monoclinic potassium lithium thorium sulfide (K₂Li₂ThS₄) in C2/m, no. 12; r2SCAN+rVV10; calculated widest gap near the Fermi level: 3.003 eV; calculated gap between filled and empty levels: 3.003 eV
monoclinic calcium vanadium manganese oxide (Ca₂VMnO₇) in Cm, no. 8, neutral oxygen-site vacancy (site 4 of 5), 33-atom simulation cell; DSH; calculated widest gap near the Fermi level: 4.664 eV; calculated gap between filled and empty levels: 4.664 eV; net spin moment of the cell: 8 μB; largest spin moment on one atom: 2.823 μB
thortveitite-type In₂Ge₂O₇, tantalum incorporated on the indium sublattice, Ta doping level: 25%; hybrid DFT (HSE06); calculated widest gap near the Fermi level: 2.983 eV; calculated gap between filled and empty levels: 1.000 eV; vs lab value: undoped In2Ge2O7 (C2/m): band gap 4.43 eV
cubic indium gallium aluminum nitride (InGa₆AlN₈) in F4̄3m, no. 216, neutral antisite aluminum on the gallium sublattice, 32-atom simulation cell; hybrid DFT (HSE06); calculated widest gap near the Fermi level: 2.768 eV; calculated gap between filled and empty levels: 2.768 eV
rhombohedral Al₃InAs₃Sb in R3m, no. 160; DFT (r2SCAN); calculated widest gap near the Fermi level: 0.872 eV; calculated gap between filled and empty levels: 0.872 eV
hexagonal Y₂O₃ in P3̄m1, no. 164, arsenic incorporated on the oxygen sublattice (4-fold site), As doping level: 11.1%; hybrid DFT (HSE06); calculated widest gap near the Fermi level: 2.337 eV; calculated gap between filled and empty levels: 0.213 eV; net spin moment of the cell: 1 μB; largest spin moment on one atom: 0.309 μB; vs lab value: undoped Y2O3 (Ia-3): band gap 5.6 eV (approximate)
monoclinic lanthanum yttrium lutetium oxide (La₂YLuO₆) in P2₁/c, no. 14, neutral antisite lutetium on the yttrium sublattice, 40-atom simulation cell; DD-RSH-CAM; calculated widest gap near the Fermi level: 7.699 eV; calculated gap between filled and empty levels: 7.699 eV
2H-AlAgO₂; MS0; calculated widest gap near the Fermi level: 1.656 eV; calculated gap between filled and empty levels: 1.656 eV; vs lab value: AlAgO2 (orthorhombic β, Pna21): band gap 2.95 eV
In5AlAs4Sb2 in P1; hybrid DFT (HSE06); calculated widest gap near the Fermi level: 0.371 eV; calculated gap between filled and empty levels: 0.371 eV
trigonal AlIn₂P₂As in P3m1, no. 156, neutral antisite aluminum on the indium sublattice (site 3 of 4), 48-atom simulation cell; M08-HX; calculated widest gap near the Fermi level: 3.642 eV; calculated gap between filled and empty levels: 3.642 eV
monoclinic niobium oxide (Nb₂O₅) in C2/m, no. 12, chromium incorporated on the niobium sublattice, substituted fraction x = 1/8; GW (G₀W₀@r2SCAN); calculated widest gap near the Fermi level: 3.134 eV; calculated gap between filled and empty levels: 3.134 eV; vs lab value: undoped Nb2O5 (amorphous): band gap 3.4 eV
tetragonal LiNaSeO₄ in I4̄, no. 82, nitrogen incorporated on the oxygen sublattice, N doping level: 6.25%; evGW0@r2SCAN; calculated widest gap near the Fermi level: 5.142 eV; calculated gap between filled and empty levels: 5.142 eV
tungsten telluride (WTe₂), selenium incorporated on the tellurium sublattice in a sheet, Se doping level: 4.17%; DFT-PBEsol; calculated widest gap near the Fermi level: 1.217 eV; calculated gap between filled and empty levels: 1.217 eV
hexagonal KAs₄O₆Br in P6/mmm, no. 191, neutral bromine self-interstitial, 36-atom simulation cell; DD-RSH-CAM (remark: doubtful); calculated widest gap near the Fermi level: 3.225 eV
Be2SSe in P-4m2, As substituting for S, 1 in 16; hybrid DFT (HSE06); calculated widest gap near the Fermi level: 2.052 eV; calculated gap between filled and empty levels: 0.907 eV; net spin moment of the cell: 1 μB; largest spin moment on one atom: 0.282 μB
rhombohedral Ag₃NO₃Se in R3c, no. 161, antimony incorporated on the selenium sublattice, substituted fraction x = 1/4; DFT-PBEsol; calculated widest gap near the Fermi level: 0.476 eV; calculated gap between filled and empty levels: 0.000 eV
Ga4Al3P2As5 in P1, C substituting for P (next to 2 Al and 2 Ga), 1 in 4; DFT-PBEsol; calculated widest gap near the Fermi level: 1.076 eV; calculated gap between filled and empty levels: 0.000 eV
Ba3SiO5 in I4/mcm; vdW-DF-C09; calculated widest gap near the Fermi level: 3.447 eV; calculated gap between filled and empty levels: 3.447 eV
trigonal Ga₃PAs₂ in P3m1, no. 156, tellurium incorporated on the phosphorus sublattice (site 2 of 2), Te doping level: 25%; DD-RSH-CAM; calculated widest gap near the Fermi level: 0.654 eV; calculated gap between filled and empty levels: 0.000 eV
monoclinic Al₃Ga₅As₆Sb₂ in Pm, no. 6; hybrid DFT (HSE06); calculated widest gap near the Fermi level: 1.236 eV; calculated gap between filled and empty levels: 1.236 eV
trigonal CsRb₃K₂Bi₂ intermetallic in P3m1, no. 156, neutral antisite potassium on the rubidium sublattice (next to 4 Bi, 1 Cs, 3 K and 3 Rb), 32-atom simulation cell; GW (G₀W₀@r2SCAN); calculated widest gap near the Fermi level: 0.297 eV; calculated gap between filled and empty levels: 0.297 eV
rhombohedral NiCdC₂O₆ in R3̄, no. 148, lithium incorporated on the nickel sublattice, substituted fraction x = 1/7; r2SCAN+rVV10; calculated widest gap near the Fermi level: 2.837 eV; calculated gap between filled and empty levels: 0.000 eV
tetragonal calcium magnesium germanide (CaMgGe) in P4/nmm, no. 129; HISS; calculated widest gap near the Fermi level: 0.730 eV; calculated gap between filled and empty levels: 0.730 eV
KNiAu3C6N6 in P312; vdW-DF2; calculated widest gap near the Fermi level: 1.641 eV; calculated gap between filled and empty levels: 1.641 eV
rhombohedral rubidium scandium indium chloride (RbScIn₂Cl₆) in R3, no. 146, lead incorporated on the indium sublattice (site 2 of 2), substituted fraction x = 1/6; HISS; calculated widest gap near the Fermi level: 2.246 eV; calculated gap between filled and empty levels: 1.925 eV; net spin moment of the cell: 1 μB; largest spin moment on one atom: 0.394 μB
orthorhombic Sc₂S₂Se in Immm, no. 71, phosphorus incorporated on the selenium sublattice, substituted fraction x = 1/7; hybrid DFT (HSE06); calculated widest gap near the Fermi level: 1.305 eV; calculated gap between filled and empty levels: 1.305 eV; net spin moment of the cell: 1 μB; largest spin moment on one atom: 0.564 μB
trigonal lithium strontium copper fluoride (LiSrCuF₆) in P312, no. 149, neutral fluorine-site vacancy, 27-atom simulation cell; hybrid DFT (HSE06); calculated widest gap near the Fermi level: 2.779 eV; calculated gap between filled and empty levels: 2.779 eV; net spin moment of the cell: 5 μB; largest spin moment on one atom: 1.314 μB
Ruddlesden–Popper Ti₂Sr₃O₇; hybrid DFT (HSE06); calculated widest gap near the Fermi level: 3.470 eV; calculated gap between filled and empty levels: 3.470 eV; vs lab value: band gap 3.14 eV (powder, UV-visible diffuse reflectance)
rhombohedral Mg₂SeTe in R3̄m, no. 166, neutral magnesium self-interstitial, 52-atom simulation cell; DFT-PBEsol; calculated widest gap near the Fermi level: 0.439 eV; calculated gap between filled and empty levels: 0.000 eV
Be4SeTe3 in P-4m2; r2SCAN+rVV10; calculated widest gap near the Fermi level: 2.243 eV; calculated gap between filled and empty levels: 2.243 eV
zinc-blende ZnSe in F-43m, Ru substituting for Zn, 1 in 16; hybrid DFT (HSE06); calculated widest gap near the Fermi level: 1.235 eV; calculated gap between filled and empty levels: 0.000 eV; vs lab value: undoped ZnSe (F-43m): band gap 2.6 eV (0 K)
tetragonal magnesium mercury zinc selenide (Mg₂HgZn₂Se₅) in I4̄m2, no. 119, phosphorus incorporated on the selenium sublattice (next to 4 Mg), substituted fraction x = 1/25; hybrid DFT (HSE06); calculated widest gap near the Fermi level: 1.740 eV; calculated gap between filled and empty levels: 0.000 eV; net spin moment of the cell: 1 μB; largest spin moment on one atom: 0.356 μB